At the DFT (PBE) level, Al1 In2 O6 Sc1 (No. 146) (ε_[0001] = -3%, uniaxial) shows a computed band gap E_g of 2.35 eV.

According to GW (G0W0 from PBE), layered LiNbO2 (remark: doubtful: the step to a band edge, which was taken from another method's bands, may not hold here) has a computed band gap E_g of 2.39 eV.

At the DFT (PBE) level, Pb2 S1 Se1 (No. 166) ([1-100], [0001] shear strain component = +4.5%) shows a computed band gap E_g of 0.30 eV. Measurements on unstrained PbS0.5Se0.5 (alloy, Fm-3m) find a band gap of 0.33 eV (300 K).

According to DFT (PBE), rock-salt NbN (at 10 GPa) has a computed band gap E_g of 0.00 eV. Experiment gives NbN (δ, cubic, Fm-3m) at ambient pressure a band gap of 0 eV (a metal, no gap).

At the DFT (LDA) level, Bi2 Ge1 Sb2 Te7 (No. 156) shows a computed band gap E_g of 0.21 eV.

At the DFT (r2SCAN) level, Mo3 Re1 S8 (No. 187) (biaxial ε_∥ = +3%, (0001) plane) shows a computed band gap E_g of 0.00 eV.

At the HSE06@PBE level, hexagonal La2O3 (biaxial ε_∥ = +0.8%, (0001) plane) shows a computed band gap E_g of 5.66 eV. In experiments on unstrained La2O3 (P-3m1), the band gap is 5.4 eV (single crystal, optical absorption edge).

According to DFT (PBE), Al2 Ga3 Sb5 (No. 160) (ε_[11-20] = +1.5%, uniaxial) (remark: doubtful: the gap is so narrow that the bands may be crossed or inverted) has a computed band gap E_g of 0.02 eV. Experimentally, Al0.4Ga0.6Sb (alloy, F-43m) has a band gap of 1.16 eV (300 K, cast ingot, p-type 8.6e17 to 2.8e18 cm-3, optical).

According to HSE06@PBE, cubic CsPbF3 (ε_biax = +1.5% in the (001) plane, all other strains zero) has a computed band gap E_g of 3.79 eV.

According to HSE06@PBE, Cd6 S2 Se1 Te3 (No. 8) (biaxial ε_∥ = +1%, (001) plane) has a computed band gap E_g of 1.37 eV.

According to HSE06@PBE, Al1 In1 O3 (No. 194) (ε_biax = +2% in the (10-10) plane, all other strains zero) has a computed band gap E_g of 3.45 eV.

At the DFT (PBEsol) level, Ga3 In1 O6 (No. 146) shows a computed band gap E_g of 2.38 eV. Measurements on In0.5Ga1.5O3 (alloy, monoclinic beta-Ga2O3 type (dominant), C2/m) find a band gap of 4.55 eV (film).

According to PBE+D3(BJ), Hf5 S6 Se4 (No. 8) (biaxial ε_∥ = -1%, (001) plane) has a computed band gap E_g of 0.41 eV. Experiment gives unstrained HfS1.2Se0.8 (alloy, CdI2-type layered hexagonal, P-3m1) a band gap of 1.66 eV (300 K, optical absorption).

At the DFT (LDA) level, Ge3Si (Cm) shows a computed band gap E_g of 0.42 eV.

According to DFT (LDA), As2 Sc2 Se2 Zr1 (No. 47) (ε_biax = +2% in the (001) plane, all other strains zero) has a computed band gap E_g of 0.00 eV.

According to HSE06@PBE, Cd1 O2 Pb1 (No. 99) has a computed band gap E_g of 2.51 eV.

According to HSE06@PBE, Hf1 O8 Si1 Sn2 (No. 35) (ε_[010] = -0.75%, uniaxial) has a computed band gap E_g of 3.85 eV.

According to HSE06@PBE, Cd2 Te3 Zn1 (No. 44) (ε_biax = -3% in the (010) plane, all other strains zero) has a computed band gap E_g of 1.75 eV.

According to PBE+U, Hf1 O8 Ti3 (No. 8) has a computed band gap E_g of 3.27 eV.

At the DFT (LDA) level, Mo1 S1 Se1 (No. 187) (ε_[1-100] = -1.6%, uniaxial) shows a computed band gap E_g of 0.74 eV. As measured, Mo1 S1 Se1 (P3m1) has a band gap of 1.96 eV (film, 1 layer, 13 K, scanning tunnelling spectroscopy).

At the r2SCAN+D3(BJ) level, Cl4 Cu1 Ga1 (No. 10) (with the lattice vectors of CuGaBr4) shows a computed band gap E_g of 0.91 eV.

At the HSE06@PBE level, Mg1 O3 Zn2 (No. 8) (ε_[010] = -1%, uniaxial) shows a computed band gap E_g of 3.13 eV. As measured, Mg1 O3 Zn2 (alloy, P63mc) has a band gap of 3.99 eV (film, optical transmission).

At the SCAN level, Pt3 Ru5 (No. 187) (biaxial ε_∥ = +2.4%, (0001) plane) shows a computed band gap E_g of 0.00 eV.

According to DFT (r2SCAN), Ge1 Mo1 Si7 W3 (No. 38) (ε_biax = +3% in the (010) plane, all other strains zero) has a computed band gap E_g of 0.00 eV.